DFT results

Formula; Symmetry; System; Functional; Remark; IP [eV]; experiment
Mg3Zn2O5; Immm; (001) surface, 15.1 Å film; DFT-PBE; -; 5.72; -
diamond cubic elemental silicon; -; (111) facet, 12.6 Å film, hydrogen-capped; DFT-HSE06; -; 5.17; -
ordered W0.5Mo0.5Se2; Pmmn; 2D form, 1 layer; HSEsol; -; 5.67; -
SrCdGeTe4; P-42m; (100) surface, 4.2 Å film; PBEsol+D3; -; 5.22; -
lithium tellurite; C2/c; 2D form, 2 layers; PBE+D3; -; 5.40; -
ZnS; -; (10-10) film, about 10 Å thick, with Se for the outermost S; DFT-PBE; -; 5.52; -
β-tin(IV) nitride; P6_3/m; (0001) facet, 3.4 Å film; RPBE; -; 5.77; Sn3N4 (Fd-3m): ionisation energy = 5.9 eV (film)
BiSb3Se3Te3; Cm; 2D form, 2 layers; rev-vdW-DF2; -; 5.20; -
MgHg2Te3; I-4m2; (100) surface, 6.9 Å film; DFT-PBEsol; -; 5.09; -
magnesium dicarbide; I4/mmm; (001) facet, 16.9 Å film; DFT-r2SCAN; -; 6.98; -
SSeTe2Zn4; Cm; (010) facet, 4.2 Å film; DFT-PBE; -; 5.66; -
Hf2Pt2Se7S; -; sheet; DFT-HSE06; doubtful; 5.79; -
BiSbSeTe2; R3m; 2D form, 2 layers; DFT (LDA); doubtful; 4.88; -
Hf2S4Te2Zr; C2/m; 2D form, 1 layer; DFT-r2SCAN; -; 5.85; -
anatase hafnium dioxide; -; (001) facet, 13.1 Å film; DFT-PBEsol; -; 5.95; -
SiO2; C2221; (110) surface, 4.3 Å film; DFT-r2SCAN; -; 8.80; SiO2 (amorphous): ionisation energy = 9.4 eV
AlB3N4; -; sheet; DFT-PBEsol; -; 5.72; -
ordered Mg0.5Zn0.5Se; R-3m; (10-10) facet, 6.6 Å film; DFT-PBEsol; -; 4.90; -
Al5As3PSb; R3m; (11-20) facet, 8.1 Å film; DFT-HSE06; -; 5.58; -
molybdomenite (lead(II) selenite); -; 2D form, 2 layers; DFT-r2SCAN; -; 6.10; -
ScAlAs2; R-3m; (11-20) surface, 7.6 Å film; DFT-PBEsol; -; 4.31; -
Ag3PS4; Pmn21; (100) surface, 3.8 Å film; HSE06@PBE; -; 6.04; -
GaInTe5; I-4; (100) facet, 7.9 Å film; DFT-PBE; -; 4.77; -
WS2; -; sheet; HSEsol; -; 6.18; -